Simulation summary

When Ge3 O11 Sr3 Ti2 in Cmmm is calculated with r2SCAN meta-GGA, the volume is 13.4 Å³/atom.
We ran DFT (PBE) on Al1 O6 Ta1 Ti1 in Fdd2 and found that its density is 5.54 g/cm³ and its cohesive energy is 6.91 eV/atom.
We ran r2SCAN meta-GGA on Ga2 In1 Os1 in P4_2nm and found that its energy of formation is -0.17 eV/atom.
We ran r2SCAN meta-GGA on Bi1 Na1 Si2 Sr5 in Imm2 and found that its volume is 38.0 Å³/atom.
We ran r²SCAN+D4 on Cl9 O1 Sb1 in R3 and found that its net moment is 0.00 μB/atom.
We ran r²SCAN+rVV10 on Fe1 Ga2 Ge1 in P4_2/mnm and found that its density is 7.12 g/cm³, its energy above competing phases is 109 meV/atom, its cohesive energy is 3.74 eV/atom and its states at Fermi level is 0.26 per eV per atom.
We ran r2SCAN meta-GGA on Al2 Ir2 Li1 Nb2 in P-4m2 and found that its energy of formation is -0.69 eV/atom.
When Mg2C3 in Pnnm is calculated with HSEsol, the net moment is 0.00 μB/atom.
When vacancy-ordered double perovskite potassium hexachloropalladate(IV) is calculated with HSE06 hybrid DFT, the calculated band gap is 2.16 eV.
When La13Ni2Zn4 in Immm is calculated with r2SCAN meta-GGA, the energy of formation is -0.14 eV/atom.
When 3R-La2Ni7 is calculated with r2SCAN meta-GGA, the volume is 14.7 Å³/atom. In the lab, La2Ni7 (P63/mmc) shows a volume of 15.12 Å³/atom (diffraction).
We ran r²SCAN+rVV10 on Mn3 Na3 P2 Sb1 in P4/nmm and found that its volume is 20.3 Å³/atom.
We ran r2SCAN meta-GGA on Al3 La2 Y1 in P6_3/mmc and found that its volume is 26.3 Å³/atom.
When Hg2 Na3 in P4_2/mnm is calculated with DFT (PBE), the net moment is 0.00 μB/atom.
We ran r²SCAN+rVV10 on H4 O4 Si1 in I-4 and found that its energy of formation is -1.68 eV/atom. When H4 O4 Si1 (phase not stated) is measured, the formation enthalpy is -1481.1 kJ/mol (298 K).
We ran DFT (PBE) on half-Heusler ZrCoSb in F-43m and found that its density is 7.97 g/cm³, its energy above competing phases is -247 meV/atom and its cohesive energy is 5.39 eV/atom.